According to GGA-PBEsol, spinel zirconium(IV) nitride has a computed band-gap energy of 0.5 eV. In the lab, Zr3N4 (cubic Th3P4 type, I-43d) shows a band gap of 1.6 eV (direct; spectroscopy combined with theory, soft X-ray spectroscopy). At the PBE0 level, the (11-20) surface of InGa3Sb4 in R3m (11.2 Å film) shows a computed band-gap energy of 1.6 eV. Measurements on bulk Ga0.75In0.25Sb (alloy, F-43m) find a band gap of 0.5 eV (polycrystal, 300 K, electrical and optical). According to WC, HfZr3N4 in Pm-3m has a computed band-gap energy of 0.0 eV. At the HSE06@PBE level, HfNF in F-43m shows a computed band-gap energy of 5.5 eV. According to GGA-PBE, Ge2 Mg6 Si1(001) surface in Immm, No. 71 (film thickness 20.2 Å) has a computed band-gap energy of 0.4 eV. At the HSE03 level, Pb5 S2 Se2 Te1(11-20) surface in R-3m, No. 166 (film thickness 8.6 Å) shows a computed band-gap energy of 1.5 eV. According to GGA-PBEsol, potassium tetrabromopalladate(II) in P4/mmm, No. 123 has a computed band-gap energy of 1.2 eV. When K2PdBr4 (P4/mmm) is measured, the optical gap is 1.82 eV (single crystal, 8 K, optical absorption). At the B3LYP level, Ge1 Li1 Na1 O6 Te1 in R3, No. 146 shows a computed band-gap energy of 5.0 eV. According to HSEsol, hafnium titanate in C2, No. 5 has a computed band-gap energy of 4.0 eV. In experiments on HfTiO4 (orthorhombic, Pbcn), the optical gap is 3.42 eV (film, annealed, indirect allowed transition, XPS Hf:Ti 0.38:0.62, optical absorption). According to rev-vdW-DF2, Bi4 Ge1 Sn1 Te8 in C2/m, No. 12 has a computed band-gap energy of 0.4 eV. At the HSE06@PBE level, Al1 As3 In2 in Imm2, No. 44 shows a computed band-gap energy of 1.1 eV. According to PBE+D3(BJ), S1 Ta2 Te3 in P3m1, No. 156 has a computed band-gap energy of 0.0 eV. At the rev-vdW-DF2 level, tungsten mononitride in P63mc, No. 186 shows a computed band-gap energy of 0.0 eV. According to GGA-PBE, beta-silicon nitride(0001) surface in P63/m, No. 176 (film thickness 4.4 Å) has a computed band-gap energy of 1.2 eV. As measured, bulk Si3N4 (γ, spinel, Fd-3m) has a band gap of 5.05 eV (direct). According to PBE0@PBE, the (010) surface of Cd2ZnSTe2 in Cm (8.8 Å film) has a computed band-gap energy of 3.1 eV. At the BLYP level, the (10-10) surface of hexagonal diamond Si in P63/mmc (6.6 Å film, hydrogen-capped) shows a computed band-gap energy of 1.2 eV. In the lab, bulk Si (4-layer polytype, P63/mmc) shows a band gap of 1.2 eV (optical transmission). At the GGA-PBEsol level, As4 Bi3 Ga4 In4 Sb1 in R3m, No. 160 shows a computed band-gap energy of 0.0 eV. According to HSE06@PBE, Ga1 P1 Se4(100) surface in I-4, No. 82 (film thickness 9.0 Å) has a computed band-gap energy of 2.1 eV. According to HSE06@PBE, hafnium germanate(100) surface in Cmmm, No. 65 (film thickness 9.7 Å) has a computed band-gap energy of 2.4 eV. At the GGA-PBE level, tetragonal silicon disulfide in I-42d, No. 122 shows a computed band-gap energy of 3.3 eV. At the PBE+D3(BJ) level, SnGeSe4 in I-4 shows a computed band-gap energy of 1.2 eV. At the revPBE level, wurtzite cadmium sulphide(11-20) surface (film thickness 6.3 Å) shows a computed band-gap energy of 2.1 eV. As measured, bulk CdS (wurtzite, P63mc) has a band gap of 2.5 eV. At the GGA-PBEsol level, Mo1 N1 W1(100) surface in I-4m2, No. 119 (film thickness 6.3 Å) shows a computed band-gap energy of 0.0 eV. According to GGA-PBE, Cu1 Ir2(101) surface in I4/mcm, No. 140 (film thickness 5.3 Å) has a computed band-gap energy of 0.0 eV.